Simulation summary

Task: estimate the hybrid DFT (HSE06) result for Pb4CdS5 in I4/m.
Answer: mean atomic volume 25.4 Å³/atom

Q: What does DFT (r2SCAN) give for HfNi2Cu in I4/mmm?
A: The mean atomic volume is 13.0 Å³/atom.

Q: What does DFT (r2SCAN) give for AgCuIn2TeS3 in Cm?
A: The mean atomic volume is 24.8 Å³/atom.

Task: estimate the DFT-PBEsol result for Sc2IrCuAl4 in Pm.
Answer: mean atomic volume 16.5 Å³/atom

Task: estimate the r²SCAN+SOC result for LiAl2Pt3Pd6 in C2/m.
Answer: mean atomic volume 14.5 Å³/atom

Task: estimate the DFT (r2SCAN) result for Li4SrBi2 in C2/m.
Answer: mean atomic volume 24.5 Å³/atom

Task: estimate the DFT-PBEsol result for CdSnBi2 in I-42d.
Answer: mean atomic volume 37.5 Å³/atom

Task: estimate the HSEsol result for Mo4As3P in Pm.
Answer: mean atomic volume 15.2 Å³/atom

Q: What does DFT-PBEsol give for ordered Hf1.5Ti0.5Pt3 in Amm2?
A: The mean atomic volume is 16.8 Å³/atom.

Task: estimate the PET-OMat-S (machine-learned potential) result for TlCuBiCl6 in C2.
Answer: mean atomic volume 31.9 Å³/atom

Task: estimate the PET-OMat-S (machine-learned potential) result for CdHg4Se3STe in C2221.
Answer: mean atomic volume 31.0 Å³/atom

Q: What does DFT (r2SCAN) give for AgSnBi in R-3m?
A: The mean atomic volume is 29.4 Å³/atom.

Task: estimate the hybrid DFT (HSE06) result for ordered GaP0.75Sb0.25 in Cm.
Answer: mean atomic volume 22.3 Å³/atom

Task: estimate the DFT (r2SCAN) result for ordered YGa2Sc0.5Al0.5N4 in Amm2.
Answer: mean atomic volume 13.1 Å³/atom

Task: estimate the DFT (r2SCAN) result for W2Mo2Ni in P1.
Answer: mean atomic volume 14.9 Å³/atom

Q: What does DFT-PBEsol give for Hf7ZrC4S2O2 in Pm?
A: The mean atomic volume is 13.3 Å³/atom.

Task: estimate the MS1 result for tistarite (Ti2O3).
Answer: mean atomic volume 10.5 Å³/atom
Measurements on it find a volume of 10.44 Å³/atom (diffraction).

Task: estimate the SevenNet-l3i5 (machine-learned potential) result for CoPdNi4B2 in Pm.
Answer: mean atomic volume 9.9 Å³/atom

Q: What does MACE-MPA-0 (machine-learned potential) give for Nb2Ru in I4/mmm?
A: The mean atomic volume is 16.6 Å³/atom.

Q: What does hybrid DFT (HSE06) give for ScNbO4 in C2/c?
A: The mean atomic volume is 10.9 Å³/atom.

Task: estimate the MACE-MPA-0 (machine-learned potential) result for Y4N3 in R-3m.
Answer: mean atomic volume 17.4 Å³/atom

Q: What does DFT (r2SCAN) give for Ba2InGaO5 in Cm?
A: The mean atomic volume is 16.2 Å³/atom.

Task: estimate the r²SCAN+D3(BJ) result for Zr4ZnInC2 in P-6m2.
Answer: mean atomic volume 17.5 Å³/atom

Q: What does EAM (force field) give for Fe5Pt3Pd2 in P4/mmm?
A: The mean atomic volume is 13.0 Å³/atom.

Q: What does DFT-PBEsol give for Ba3Sr5Bi8O20 in Pm?
A: The mean atomic volume is 19.7 Å³/atom.

Task: estimate the DFT-PBEsol result for ordered Mg0.2Cd0.8Se0.4Te0.6 in Cm.
Answer: mean atomic volume 31.4 Å³/atom

Q: What does SevenNet-0 (machine-learned potential) give for ordered Sn0.5Si0.4Ge0.1 in Cm?
A: The mean atomic volume is 27.6 Å³/atom.

Q: What does vdW-DF3-opt1 give for GeC in P2/m?
A: The mean atomic volume is 15.9 Å³/atom.

Q: What does SG4 give for K3GaH6 in Fm-3m?
A: The mean atomic volume is 15.2 Å³/atom.

Task: estimate the DFT (r2SCAN) result for Ca3Hf2SnN6 in C2/m.
Answer: mean atomic volume 13.1 Å³/atom

Q: What does hybrid DFT (HSE06) give for Na2Li2PtO4 in Cm?
A: The mean atomic volume is 12.2 Å³/atom.

Q: What does rigid-ion Morse (force field) give for CaZrGe2O7 in C2?
A: The mean atomic volume is 13.7 Å³/atom.